First-principles data

formula & space group & system & experiment & functional & remark & result \\
\hline
ZrTe$_{2}$ & P$\bar{3}$m1, #164 & +2% biaxial strain in the (0001) plane & unstrained ZrTe2 (CdI2 type, P-3m1): a = 3.95 Å; unstrained ZrTe2 (P-3m1): density 6.38 g/cm³ & PBE+D3(BJ) & - & lattice constant a 3.941 Å; lattice constant c 6.457 Å; density 6.623 g/cm³; mean distance to the nearest neighbour 2.893 Å; shortest distance from Te to its first shell of neighbours 2.893 Å; longest distance from Te to its first shell of neighbours 2.893 Å \\
TiTaC2 & R-3m & - & - & DFT (PBEsol) & - & density of states within about 0.2 eV of the Fermi level 0.300 states/eV per atom \\
K2NiF4 & I4/mmm & - & volume 14.99 Å³/atom (diffraction) & DFT-LDA & - & volume 14 Å³/atom \\
HS & P4$_{1}$2$_{1}$2, #92 & - & - & rev-vdW-DF2 & - & shear modulus (Hill average) 5.99 GPa; Young's modulus (Hill average) 15.31 GPa; elastic constant C11 17.49 GPa; elastic constant C12 9.40 GPa; elastic constant C13 8.01 GPa \\
GdPt4In & F-43m & +1.5% biaxial strain in the (001) plane, other dimensions held & - & rSCAN & - & net moment 1.2 μB/atom \\
Ba2HfZrP4 & P4mm & - & - & MACE-MPA-0 (machine-learned potential) & without LO-TO splitting & top optical phonon 362 cm-1 \\
HfNb$_{2}$VO$_{8}$ & Cmmm, #65 & - & - & optB86b-vdW & - & spin polarisation near the Fermi level 61.16 %; largest spin moment on one atom 1.755 μB \\
GaAlSe$_{3}$ & C2/m, #12 & - & - & AM05 & doubtful: it includes the strain energy of another functional's geometry & energy of formation -0.6 eV/atom \\